Calculated properties

PBEsol predicts that AgMg₄Ni₂Rh (R-3m) has a formation energy of -0.20 eV per atom.

HSE06 gives BiIn₂Te (P4/mmm) a formation energy of -0.17 eV per atom.

r²SCAN gives Ti3SiC (Cmcm) a formation energy of -0.90 eV per atom.

PET-OMat-S (machine-learned potential) gives AlCoCuRu (P4mm) a formation energy of -0.08 eV per atom.

HSE06 gives Mn₃NbTe₄ (P-43m) (remark: doubtful: it includes the strain energy of another functional's geometry) a formation energy of -0.45 eV per atom.

r2SCAN+SOC predicts that C₂PbSiTi₄ (P-6m2) has a formation energy of -0.79 eV per atom.

r2SCAN+D3(BJ) gives I₆NaTa (C2/m) a formation energy of -1.00 eV per atom.

MS-PBEl gives Mo₄V₃ (I4/mmm) (remark: doubtful: it includes the strain energy of another functional's geometry) a formation energy of -0.15 eV per atom.

HSE06 predicts that S₃Sc₃Se₃Y (R3) has a formation energy of -2.06 eV per atom.

rVV10 predicts that MoCo3 (P-6m2) has a formation energy of 0.18 eV per atom. Experiment gives MoCo3 (P63/mmc) a formation enthalpy of -21.2 kJ/mol (298 K, solid-electrolyte emf data).

HSE06 predicts that As₃BiC₂Y₈ (Amm2) (remark: doubtful: it includes the strain energy of another functional's geometry) has a formation energy of -0.94 eV per atom.

rev-vdW-DF2 gives PbCd3Se2S2 (P1) (P1 order with 68% unlike pairs) (remark: doubtful: it includes the strain energy of another functional's geometry) a formation energy of -0.55 eV per atom.

RPA@r2SCAN gives ordered Mg₀.₅Zn₀.₅Ag (P4/mmm) a formation energy of -0.12 eV per atom.

PET-OMat-S (machine-learned potential) predicts that Nb₅P (Cmmm) has a formation energy of -0.22 eV per atom.

PBEsol gives Re₅Si (Cmmm) a formation energy of 0.12 eV per atom.

r²SCAN gives CaGe₄LaRh₄ (P4/mmm) (remark: doubtful: it includes the strain energy of another functional's geometry) a formation energy of -0.92 eV per atom.

PBEsol+D3(BJ) predicts that CaIn₄La (F-43m) (remark: doubtful: it includes the strain energy of another functional's geometry) has a formation energy of -0.46 eV per atom.

optPBE-vdW gives AsCo₅Ti (P4/mmm) (remark: doubtful: it includes the strain energy of another functional's geometry) a formation energy of -0.13 eV per atom.

PBEsol predicts that MgHg2S2Se (I4mm) has a formation energy of -0.48 eV per atom.

LDA gives CaSiP2O8 (C2/c) (remark: doubtful: it includes the strain energy of another functional's geometry) a formation energy of -2.97 eV per atom.

PBEsol gives PbSnTe₄Zn₂ (Pmmm) a formation energy of -0.16 eV per atom.

HSE06+D3(BJ) gives HfGeSn2Se8 (P-1) (remark: doubtful: it includes the strain energy of another functional's geometry) a formation energy of -0.57 eV per atom.

PBEsol predicts that GeHf₂O₈Zr (C2/m) has a formation energy of -3.09 eV per atom.

r²SCAN gives Ca₂O₆SnTa (R3) a formation energy of -2.80 eV per atom.